First-principles data

PET-OMAD-S (machine-learned potential) run on CaIrO3-type magnesium metagermanate, at 2 GPa finished: volume = 9.1 Å³/atom; vs measured: MgGeO3 (C2/c) at ambient pressure: volume = 10.88 Å³/atom (293 K, diffraction)
PET-OMAD-S (machine-learned potential) run on Cd3Be2STe4 [Cm] finished: volume = 26.8 Å³/atom
DFT-r2SCAN run on Nb5Ni [Cmmm], -2% uniaxial strain along [001] finished: volume = 16.6 Å³/atom; vs measured: unstrained Nb5Ni (Fd-3m): volume = 16.44 Å³/atom (diffraction)
DFT-PBEsol run on SnGePb4 [P-3m1], at 3 GPa finished: volume = 34.1 Å³/atom
DFT-PBEsol run on Li2HgSiSSe3 [P1], P1 order with 67% unlike pairs finished: volume = 23.3 Å³/atom
DFT (LDA) run on PtCo3 [Imm2] finished: volume = 11.4 Å³/atom
DFT-HSE06 run on Zn7Cu [Fmmm], -3% biaxial strain in the (010) plane finished: volume = 14.4 Å³/atom
DFT-r2SCAN run on MoRh8 [I4/mmm], -3% biaxial strain in the (001) plane finished: volume = 13.5 Å³/atom